hybrid DFT (HSE06) predicts that In2Au3Co [Cm, monoclinic] has a magnetic moment of 0.3 μB per atom.

DFT (r2SCAN) predicts that AgCu2LaBi2 [P-3m1] has a density of states within about 0.2 eV of the Fermi level of 0.077 states/eV per atom.

DFT (r2SCAN) gives brownmillerite Sr2In2O5 [Ima2] (-1.6% biaxial strain in the (100) plane) a longest distance from In to its first shell of neighbours of 2.286 Å and a strain normal to the (100) plane of 1.707 %.

BEEF-vdW predicts that Co2MoTi3 [P-3m1, trigonal] has a magnetic moment of 0.0 μB per atom.

rVV10 gives C4MnNTe5 [C2/c, monoclinic] a density of states within about 0.4 eV of the Fermi level of 0.450 states/eV per atom and a spin polarisation near the Fermi level of -6.12 %.

M06-SX predicts that Na2CO3 (soda ash) [P6_3/mmc, hexagonal] has a calculated smallest direct gap of 5.312 eV.

DFT-PBEsol predicts that Mn7Al2 [P-3m1] (remark: doubtful) has a formation energy of -0.2 eV per atom.

DFT-PBEsol predicts that Be4NaAs3 [P4/mmm, tetragonal] (remark: without LO-TO splitting) has a highest zone-center phonon of 560 cm⁻¹.

DFT (r2SCAN) predicts that RbBaTeF [P4/nmm] (remark: doubtful) has a hole mass (harmonic mean over directions) of 1.169 m_e.

hybrid DFT (HSE06) predicts that NiCo5Ge4 [Pm, monoclinic] (remark: doubtful) has a volume of 14 Å³ per atom.

r2SCAN+rVV10 gives MoPtSe4 [C2/m, monoclinic] a bulk modulus of 48 GPa.

DFT-PBEsol predicts that PbGeTeO6 [P312] has a lowest optical phonon at the zone centre (negative if imaginary) of 79.76 cm⁻¹, a mean electronic relative permittivity of 4.510, a long-wavelength refractive index (mean over directions) of 2.124 and a birefringence (extraordinary less ordinary index) of -0.017.

MACE-MPA-0 (machine-learned potential) predicts that PtPdMnO6 [P-31c, trigonal] (remark: doubtful: it includes the strain energy of another functional's geometry) has an energy relative to the P312 order of 0.633 meV/atom.

SCAN gives Zr2N2Te [Immm] a calculated band gap of 0.7 eV.

As measured, La2Zr2O7 (Fd-3m) has a volume of 14.26 Å³/atom (diffraction). DFT (r2SCAN) gives La2Zr2O7 [C2/m] a volume of 18 Å³ per atom.

PET-OMat-S (machine-learned potential) gives Au6Pd2Ru [Immm, orthorhombic] a bulk modulus of 147 GPa.

BEEF-vdW predicts that Nb3Ti3Ge4 [Amm2, orthorhombic] has a formation energy of -0.6 eV per atom.

GAM predicts that IrKSe2 [P-3m1, trigonal] (cell parameters taken from KIrS2) has a calculated smallest direct gap of 1.299 eV.

DFT-PBEsol gives MgCdS2 [P4/mmm] (remark: doubtful: the gap is so narrow that the bands may be crossed or inverted) a calculated band gap of 0.1 eV.

HSE06+D3(BJ) gives SnNbHf2S8 [P2/m, monoclinic] (-2% uniaxial strain parallel to [001]) a density of states within about 0.4 eV of the Fermi level of 0.183 states/eV per atom, an energy relative to the unstrained cell of 3.452 meV/atom and a uniaxial stress, positive in tension of -2.845 GPa.

PET-OMat-S (machine-learned potential) predicts that Ni2FeHf3 [P4/mmm, tetragonal] has a shear modulus (Hill average) of 43.55 GPa, a Young's modulus (Hill average) of 118.9 GPa, an elastic constant C11 of 198.6 GPa, an elastic constant C12 of 114.6 GPa, an elastic constant C13 of 124.7 GPa and an elastic constant C33 of 202.5 GPa.

DFT (r2SCAN) predicts that CoFePd2 [Imm2, orthorhombic] (cell parameters taken from Mn2FeCo) has a magnetic moment of 1.5 μB per atom.

DFT (r2SCAN) gives Ni6Ti7 [R-3m, rhombohedral] (+0.75% (0001) biaxial strain) a volume of 14 Å³ per atom.

DFT (LDA) gives Au3Ni5 [I-4m2] a calculated band gap of 0.0 eV.